DFT results

AgPd(IO3)3 (P-1) | r2SCANh | ΔHf: -0.28 eV per atom
elpasolite cesium sodium bismuth chloride | vdW-DF3-opt2 | ΔHf: -1.81 eV per atom
scheelite-type barium tungstate (#88) | revPBE | ΔHf: -2.57 eV per atom [lab value: formation enthalpy = -407.7 kcal/mol, or -2.947 eV/atom (298 K)]
CsTmZnTe3 (#63) | r2SCAN0 | ΔHf: -1.42 eV per atom
tetragonal thallium indium diselenide (#140) | B3LYP | ΔHf: -0.66 eV per atom
rock-salt strontium telluride | RPBE | ΔHf: -1.73 eV per atom
barium manganite (BaMnO3) (#186) | optB86b-vdW | ΔHf: -2.54 eV per atom
C14 LaOs2, r²SCAN-relaxed geometry | RPA | ΔHf: 0.02 eV per atom
As2O5 (P212121) | BEEF-vdW | ΔHf: -1.01 eV per atom [lab value: formation enthalpy = -221.1 kcal/mol (298 K)]
η-TiNi3 (P63/mmc) | AM05 | ΔHf: -0.51 eV per atom [lab value: formation enthalpy = -140.3 kJ/mol, or -0.3635 eV/atom]
spinel tricobalt tetrasulfide | PET-OMat (a learned potential that was trained on PBE), at its own relaxed structure and not DFT's | ΔHf: -0.43 eV per atom [lab value: formation enthalpy = -360 kJ/mol (298 K, thermochemical tables)]
NaB15 (#74) | DFT-r2SCAN | ΔHf: -0.08 eV per atom
lithium nitride (Li3N) (#191) | PET-OMat (a learned potential that was trained on PBE), at its own relaxed structure and not DFT's | ΔHf: -0.40 eV per atom [lab value: formation enthalpy = -164.4 kJ/mol, or -0.426 eV/atom (298 K)]
C14 TiMn2 | SCAN | ΔHf: -0.15 eV per atom [lab value: formation enthalpy = -86.75 kJ/mol, or -0.2997 eV/atom (298 K, drop calorimetry)]
bütschliite K2Ca(CO3)2 | PBE+D3 | ΔHf: -2.09 eV per atom
KBOC (K3B6O10Cl) (#160) | optB88-vdW | ΔHf: -2.58 eV per atom
cubic perovskite rubidium calcium fluoride | rev-vdW-DF2 | ΔHf: -3.60 eV per atom
beryllonite (NaBePO4) (P21/c) | PBE0 | ΔHf: -2.58 eV per atom
Li2EuGeS4 (#121) | r2SCAN+rVV10 | ΔHf: -1.43 eV per atom
alpha-SnS (Pnma) | PET-MAD (a learned potential that was trained on r2SCAN), at its own relaxed structure and not DFT's | ΔHf: -0.48 eV per atom [lab value: formation enthalpy = -105 kJ/mol]
CaTa4O11 (P6322) | MS2 | ΔHf: -2.99 eV per atom
InPS4 (I-4) | B3LYP | ΔHf: -0.45 eV per atom
SrAuSi3 (I4mm) | optB86b-vdW | ΔHf: -0.40 eV per atom
L12 YPt3 (Pm-3m) | r2SCAN, corrected for spin-orbit coupling | ΔHf: -1.01 eV per atom [lab value: formation enthalpy = -347.6 kJ/mol, or -0.9007 eV/atom (direct synthesis calorimetry)]